Computed values

Calculations on CuAu-ordered GaInSb<sub>2</sub> (applied [110]–[001] shear of +3.6%) with PBEsol yield a mean distance to the nearest neighbour of 2.695 Å, a shortest distance from In to its first shell of neighbours of 2.790 Å and a longest distance from In to its first shell of neighbours of 2.811 Å.

With PBE, we obtain for Ga<sub>2</sub>AgFe (space group Amm2, No. 38) a density of 8.124 g/cm³, a mean distance to the nearest neighbour of 2.618 Å, a lattice constant a of 4.307 Å, a lattice constant b of 2.765 Å, a lattice constant c of 10.41 Å and a mean distance from the Fe site to its 8 nearest neighbours of 2.711 Å.

Measurements on GaAs0.6Sb0.4 (alloy, F-43m) find a band gap of 0.95 eV (298 K, E0 transition; flash-evaporated films and bulk samples, optical measurement). Calculations on Ga<sub>5</sub>As<sub>3</sub>Sb<sub>2</sub> (space group R3m, No. 160) (pressurized to 6 GPa) with PBEsol yield a computed band gap of 0.00 eV.

With HSE06@PBE, we obtain for an atomically thin sheet of InBr an electron affinity of 2.46 eV.

As measured, unstrained NaH (Fm-3m) has a volume of 14.53 Å³/atom (diffraction). Calculations on NaH (space group Fm-3m, No. 225) (under biaxial strain of -0.5% in the (001) plane) with SCAN yield a volume of 13.5 Å³ per atom.

Calculations on Co<sub>3</sub>Mo (space group Pm-3m, No. 221) (fixed NbCo<sub>3</sub> cell) with PBEsol yield an elastic constant C12 of 171.2 GPa, an elastic constant C44 of 170.7 GPa, a largest spin moment on one atom of 0.264 μB, a Poisson's ratio (Hill average) of 0.256, a longitudinal speed of sound in a polycrystal of 6.606 km/s and a transverse speed of sound in a polycrystal of 3.783 km/s.

With rSCAN, we obtain for Sn<sub>2</sub>HfSiO<sub>8</sub> (space group Pmmm, No. 47) (under biaxial strain of -1% in the (001) plane) a hole mass (harmonic mean over directions) of 2.061 m_e.

With PBE, we obtain for SnGe7Si2 (space group R3m) (+2.25% biaxial strain in the (0001) plane, other dimensions held) (remark: doubtful) a density of states within about 0.2 eV of the Fermi level of 0.041 states/eV per atom.

In the lab, SnCs2I6 (Fm-3m) shows a volume of 43.67 Å³/atom (293 K, diffraction). Calculations on SnCs<sub>2</sub>I<sub>6</sub> (space group Fm-3m, No. 225) with PBEsol yield a volume of 42.9 Å³ per atom.

Calculations on V<sub>2</sub>Rb<sub>6</sub>O<sub>7</sub> (space group P2<sub>1</sub>/c, No. 14) with PBE+U yield a lattice constant a of 6.960 Å, a lattice constant b of 9.586 Å, a lattice constant c of 11.85 Å and a β of the conventional cell of 124.0 °.

With PBEsol, we obtain for GeWO<sub>5</sub> (space group Amm2, No. 38) a volume of 12.4 Å³ per atom.

Calculations on Sn5Se2Te3 (space group R-3m) with PBEsol yield a volume of 29.1 Å³ per atom.

With LDA, we obtain for VBiSe<sub>4</sub> (space group Cm, No. 8) (pressurized to 1 GPa) a density of states within about 0.2 eV of the Fermi level of 0.562 states/eV per atom and a largest spin moment on one atom of 0.000 μB.

Calculations on PbInI<sub>3</sub> (space group Cmcm, No. 63) with WC yield a computed smallest direct gap of 1.646 eV.

Calculations on InSe (space group R3m, No. 160) (pressurized to 1.5 GPa) with optB86b-vdW yield a volume of 28.3 Å³ per atom.

When unstrained MoNa2O4 (cubic spinel, Fd-3m) is measured, the highest zone-centre phonon is 888 cm⁻¹ (powder, 300 K, Raman spectroscopy). Calculations on alpha-MoNa<sub>2</sub>O<sub>4</sub> (uniaxial strain ε = +0.5% along [001]) with r²SCAN (remark: without LO-TO splitting) yield a highest zone-center phonon frequency of 909 cm⁻¹.

With SevenNet-l3i5 (machine-learned potential), we obtain for Mg5Zn2O7 (space group R-3m) an elastic constant C44 of 65.99 GPa, a Poisson's ratio (Hill average) of 0.275, a longitudinal speed of sound in a polycrystal of 7.624 km/s, a transverse speed of sound in a polycrystal of 4.248 km/s and an elastic Debye temperature of 658.1 K.

In the lab, KF (Fm-3m) shows a band gap of 11.0 eV. Calculations on rock-salt KF with HSE06@PBE yield a computed smallest direct gap of 8.424 eV.

Calculations on Li2MnSiO4 (space group Fmm2) (+0.5% biaxial strain in the (100) plane) with PBEsol yield a longest distance from O to its first shell of neighbours of 1.653 Å and a strain normal to the (100) plane of -0.359 %.

With PBE, we obtain for SnTiSe4 (space group P-3m1) a density of states within about 0.2 eV of the Fermi level of 0.155 states/eV per atom.

Calculations on Ni<sub>2</sub>YB<sub>2</sub>C (space group I4/mmm, No. 139) (pressurized to 6 GPa) with PBE yield a resistivity times mean free path, ρλ (along c) of 12.70 10⁻¹⁶ Ω m².

With AM05, we obtain for SnZrSr<sub>2</sub>O<sub>6</sub> (space group P4/m, No. 83) ((001) biaxial strain, ε<sub>∥</sub> = +2%, ε<sub>⊥</sub> = 0) a hole mass (harmonic mean over directions) of 1.171 m_e.

With SevenNet-0 (machine-learned potential), we obtain for Zn<sub>2</sub>HfSr (space group P4/mmm, No. 123) (uniaxial strain ε = +1% along [001]) a volume of 23.3 Å³ per atom.

Calculations on AlGaAsSb (space group P3m1, No. 156) (pressurized to 1 GPa) with PBEsol yield a change in volume of -1.571 %.